Computed values

DFT (PBE) predicts that Cr$_2$Ti$_2$ZrN$_5$ in R3m (+3% [0001] uniaxial strain) (remark: doubtful) has a density of electronic states g(E) within roughly 0.2 eV on either side of the Fermi level of 0.352 states/eV per atom, a largest atomic spin magnetic moment of 2.408 Bohr magnetons and an E$_{strain}$ of 7.952 meV atom⁻¹. DFT (PBEsol) predicts that Ga$_7$As$_6$Sb in I$\bar{4}$m2 (biaxially strained by +0.8% in the (001) plane) has a strain perpendicular to the (001) plane of -0.736 %. PET-OMat-S (machine-learned potential) gives Ni$_6$PtFe in P4/mmm a C44 of 120.9 GPa. When unstrained NbB2 (AlB2 type, P6/mmm) is measured, the band gap is 0 eV (a metal, no gap). DFT (PBE) gives AlB2-type niobium diboride in P6/mmm (+1.5% [1$\bar{1}$00] uniaxial strain) a calculated E$_{gap}$ of 0.00 eV. DFT-LDA predicts that Sn$_3$SiGe$_4$ in P$\bar{4}$3m has a B$_0$ of 60 GPa. Measurements on unstrained CuInS2 (I-42d) find a volume of 21.20 Å³/atom (diffraction). DFT (PBE) predicts that CuAu-type copper indium disulfide (-2% [100] uniaxial strain) has a volume per atom of 21.8 Å3/atom. PET-OMat-S (machine-learned potential) predicts that Ru$_3$PdGe$_4$ in Pm has a volume per atom of 15.3 Å3/atom. r2SCAN+rVV10 gives Hf$_2$TiCN$_2$ in P$\bar{3}$m1 (remark: doubtful: it includes the strain energy of another functional's geometry) a ΔE$_f$ of -1.77 eV/atom. SevenNet-0 (machine-learned potential) predicts that Hf$_2$CSi in R$\bar{3}$m (biaxially strained by -2% in the (0001) plane) has an E$_{strain}$ of 8.940 meV atom⁻¹ and a mean in-plane stress σ$_∥$ (positive = tensile) of -4.588 GPa. DFT (PBEsol) gives CsCl-type ruthenium monosilicide in Pm$\bar{3}$m (biaxially strained by +3% in the (110) plane) (remark: doubtful) a density of electronic states g(E) within roughly 0.2 eV on either side of the Fermi level of 0.123 states/eV per atom. DFT (PBEsol) predicts that Ni$_5$PtCoFe in P4/mmm (+2.4% [110] uniaxial strain) has a magnetic moment of 1.04 μB per atom. PET-MAD-S 1.6 (machine-learned potential) gives NiFeB$_2$ in Pmc2$_1$ (biaxially strained by +0.75% in the (001) plane) a volume per atom of 7.8 Å3/atom. In experiments on SiC (4H, P63mc), the Young's modulus is 480 GPa (single crystal, 298 K, p-type layer, doubly-clamped beams, resonant beam frequency). In experiments on SiC (phase not stated), the shear modulus is 192 GPa. PBE+D4 predicts that carborundum in R$\bar{3}$m has a Voigt–Reuss–Hill shear modulus of 170.8 GPa, a Young's modulus E in the Hill approximation of 398.1 GPa, a C11 of 477.8 GPa, a C12 of 72.43 GPa and a C13 of 42.26 GPa. DFT (PBE) predicts that GeSi$_7$C$_8$ in P3m1 has a direction-averaged hole mass m$_h$ (harmonic mean) of 0.617 m₀, a Voigt–Reuss–Hill shear modulus of 180.6 GPa, a Young's modulus E in the Hill approximation of 420.0 GPa, a C11 of 473.8 GPa and a C12 of 101.3 GPa. DFT-LDA predicts that Fe$_3$RuC$_4$ in R3 has a volume per atom of 8.6 Å3/atom. DFT (PBE) gives SnNi$_2$LaSi in I4mm a ΔE$_f$ of -0.63 eV/atom. PBE0 gives Ga3Al2P5 in I-4m2 (on the lattice of Ga3Al2As5) a calculated minimum direct band gap of 2.399 eV. DFT (PBE) predicts that GeSiO4 in C2 (-4.5% uniaxial strain along [001]) has a d$_{max}$ from O to its first coordination shell of 1.749 angstrom and an average strain perpendicular to the loading direction of 0.260 %. RPBE predicts that YAlO3 in Cm (remark: doubtful) has a direction-averaged hole mass m$_h$ (harmonic mean) of 1.030 m₀. DFT (PBEsol) gives lutetium sesquiselenide in R$\bar{3}$c a direction-averaged hole mass m$_h$ (harmonic mean) of 0.327 m₀. DFT (PBEsol) gives Ge$_2$BiSb$_3$Te$_4$Se$_4$ in Cm a volume per atom of 29.1 Å3/atom. vdW-DF-C09 predicts that Sc$_2$GeSb$_2$Te$_7$ in P$\bar{3}$m1 (remark: doubtful: the gap is so narrow that the bands may be inverted) has a direction-averaged hole mass m$_h$ (harmonic mean) of 1.206 m₀. CHGNet 0.3.0+D3(BJ) (machine-learned potential) predicts that AlIn$_3$As$_4$ in R3m has a volume per atom of 26.7 Å3/atom. GFN1-xTB (tight binding) predicts that GeSiC$_2$ in P3m1 (biaxially strained by +1% in the (0001) plane) has a volume per atom of 12.0 Å3/atom.